- NbP₂Ta in P3m1, No. 156: SevenNet-0 (machine-learned potential) (remark: doubtful: it relaxed to a cell whose proportions differ from the given one's by over 8%) volume 18.4 Å³/atom
- Al₂Co in Cmmm, No. 65, under 15 GPa: SevenNet-0 (machine-learned potential) volume 11.7 Å³/atom
- Hg₂SSe in P3m1, No. 156: PW91 volume 28.8 Å³/atom
- MgS₂Se₂Zn₃ in P3m1, No. 156: PET-OMAD-S (machine-learned potential) volume 21.6 Å³/atom
- BrNZn₂ in Pnma, No. 62, ε_biax = -2.4% in the (100) plane: MACE-MPA-0+D3(BJ) (machine-learned potential) volume 17.6 Å³/atom
- Pb₂SSe in R3̄m, No. 166: GGA-PBE volume 28.5 Å³/atom
- nickel (Ni): GGA-PBE volume 11.0 Å³/atom [experiment: volume 10.94 Å³/atom (diffraction)]
- HfO₈Zr₃ in Pmmm, No. 47: r²SCAN volume 10.9 Å³/atom
- Bi₂Na₂S₃Se in Imm2, No. 44, uniaxially strained by -0.8% along [001]: PET-OMat-S+D3(BJ) (machine-learned potential) volume 23.3 Å³/atom
- MoSi₈TiZr₂ in Amm2, No. 38: MACE-MPA-0 (machine-learned potential) volume 15.5 Å³/atom
- B₆Eu₂Rh₉ in P6/mmm, No. 191: PBE+U volume 14.0 Å³/atom
- MgSe₄Zn₃ in P3m1, No. 156, ε_biax = +3% in the (0001) plane: GGA-PBE volume 25.3 Å³/atom